Computed values

a (110)-oriented orthorhombic ordered Mg₀.₅CdZn₀.₅SO surface in No. 38 (7.0 Å thin film) was studied in DFT-r2SCAN (remark: doubtful: it includes the strain energy of another functional's geometry), where its surface energy γ equals 0.8 J m⁻².

The (100) surface of orthorhombic TiNiSi in Pnma (6.1 Å film) was studied in DFT (LDA), where its N(E) within ~0.2 eV of EF equals 0.798 states/eV per atom.

Within PW91, a (110)-oriented cubic Nb surface in No. 229 (9.4 Å thin film) is found to have a N(E) within ~0.2 eV of EF of 1.324 states/eV per atom.

zinc blende AlN was studied in DFT-PBE, where its calculated band-gap energy equals 3.3 eV. Experiment gives it a band gap of 5.34 eV (zincblende).

Within MACE-MPA-0 (machine-learned potential), the (110) surface of MoCrAl in I4mm (6.5 Å film) is found to have a surface energy γ of 2.1 J m⁻².

A 2D sheet of 3R-WS₂ in No. 160 (2 monolayers) was studied in HSE06@PBE (remark: doubtful), where its ionization potential (IP) equals 5.4 eV. Experimentally, WS2 (R3m) has an ionisation energy of 5.74 eV (film, 1 layer).

Within DFT (LDA), a 2D sheet of trigonal ZrTe₂ in No. 164 (2 monolayers) is found to have a cleavage energy Ecl of 0.4 J m⁻².

Within DFT-PBE, ZrTa2Si6 in C222 is found to have a cell volume per atom of 15 Å3/atom.

a (001)-oriented monoclinic AgP₂ surface in No. 14 (18.1 Å thin film) was studied in PBE+D3, where its electron affinity equals 5.0 eV.

Within DFT-PBEsol, a (112̄0)-oriented trigonal TiCrSb₂ surface in No. 164 (8.1 Å thin film) is found to have a N(E) within ~0.2 eV of EF of 0.648 states/eV per atom, a spin polarisation near the Fermi level of 6.82 % and a maximum spin magnetic moment on a single atom of 3.145 Bohr magnetons.

Within rev-vdW-DF2, monoclinic CaCd₂C₃N₆ in No. 12 is found to have a mh* (harmonic average over directions) of 1.343 mₑ and a formation energy referenced to the R3̄m phases of CaCN₂ and CdCN₂ of 0.793 meV/atom.

wurtzite AlAs was studied in PBE+D3(BJ), where its calculated band-gap energy equals 1.7 eV. When AlAs (zincblende, F-43m) is measured, the band gap is 2.15 eV (300 K, indirect, excitonic gap, photoluminescence).